C7H9N (C2/c), at 3 GPa; rVV10; volume 8 Å³ per atom; vs experiment: C7H9N (C2/c) at ambient pressure: volume = 9.41 Å³/atom (150 K, diffraction)
CoCdO2 (P4/nmm); DFT (r2SCAN) (remark: not the ground state); volume 11 Å³ per atom
Rb2AgBr7 (I4/mmm); DFT (PBEsol); volume 34 Å³ per atom
Pd2Si3Ge (Pn-3m); MACE-MPA-0 (machine-learned potential); volume 17 Å³ per atom
AlCo2Ti (P4/mmm); MACE-MPA-0 (machine-learned potential); volume 12 Å³ per atom
Ag2PbGeO4 (I222), at 12 GPa; DFT (r2SCAN); volume 13 Å³ per atom
ZnCo3Mn5Nb3 (P3m1); DFT (PBEsol); volume 12 Å³ per atom
ZnNiC6N6 (Fm-3m); AM05+U; volume 19 Å³ per atom
Pd2SrB2 (Fddd); DFT (PBEsol); volume 16 Å³ per atom
CH3N3O2Se (P-1), at 8 GPa; DFT (LDA); volume 9 Å³ per atom
Co2Ag2In3Sb3 (P3m1), at 2 GPa; hybrid DFT (HSE06); volume 21 Å³ per atom
Ag3RhSc4 (P4/mmm); hybrid DFT (HSE06); volume 19 Å³ per atom
Cd2AlIn3O8 (R-3m); MACE-MPA-0+D3(BJ) (machine-learned potential); volume 13 Å³ per atom
CO2 (carbon dioxide) (P4_2/mnm), at 2 GPa; HSE06+D3; volume 13 Å³ per atom; vs experiment: CO2 (Pa-3) at ambient pressure: volume = 14.82 Å³/atom (150 K, diffraction)
Ir4Ru2NbTa (Pmm2); DFT (PBEsol); volume 15 Å³ per atom
Al2Ga2Se3S (P3m1), at 4 GPa; PBEsol+D3; volume 21 Å³ per atom
Cd3Au4Hf2 (P-3m1); DFT (PBEsol); volume 19 Å³ per atom
Al5IrPdSr (Imm2); DFT (r2SCAN); volume 19 Å³ per atom
Al11Cr4 (P-1), +2.4% uniaxial strain along [100]; MACE-MPA-0 (machine-learned potential); volume 15 Å³ per atom
Sc2YGe4 (Immm); PET-OMAD-S (machine-learned potential); volume 20 Å³ per atom
Zr8Co3Cu (C222), +1% biaxial strain in the (010) plane; MACE-MPA-0 (machine-learned potential); volume 19 Å³ per atom
HgRbCsTe (F-43m); DFT (r2SCAN); volume 43 Å³ per atom
Zn4CuAg (C2/m); PET-OMat-S (machine-learned potential); volume 15 Å³ per atom
CS14 (R-3m); DFT (LDA); volume 21 Å³ per atom; vs experiment: volume = 25.30 Å³/atom (diffraction)
MoTiCN (R3m); PET-OMAD-S (machine-learned potential); volume 10 Å³ per atom
NiPt2Fe3Mn2 (Pmm2), at 6 GPa; hybrid DFT (HSE06) (remark: not the ground state; doubtful: it relaxed to a cell whose proportions differ from the given one's by over 8%); volume 14 Å³ per atom
AlB4N5 (I-4m2), -0.5% biaxial strain in the (100) plane; DFT (PBEsol); volume 7 Å³ per atom
CsLiZrF6 (P312); DFT (PBEsol); volume 18 Å³ per atom
ZrVCrN3 (P3m1), +1.5% biaxial strain in the (0001) plane; DFT (PBEsol); volume 10 Å³ per atom
Ba2MgWO6 (P4/mmm), P4/mmm order with 33% unlike pairs; DFT (PBEsol); volume 13 Å³ per atom; vs experiment: Ba2MgWO6 (Fm-3m): volume = 13.32 Å³/atom (diffraction)
C3H9ClSi (P2_1/m); HSE06+D3; volume 11 Å³ per atom; vs experiment: volume = 11.72 Å³/atom (157 K, diffraction)
SnNi2Sr2Si3 (Cm), -0.75% uniaxial strain along [100]; HISS; volume 19 Å³ per atom